U(PO4)(OH) (Cmce): theory against experiment

Volume: calculated: r²SCAN+U 12.47 Å³/atom | experiment: 12.10 Å³/atom (293 K, diffraction)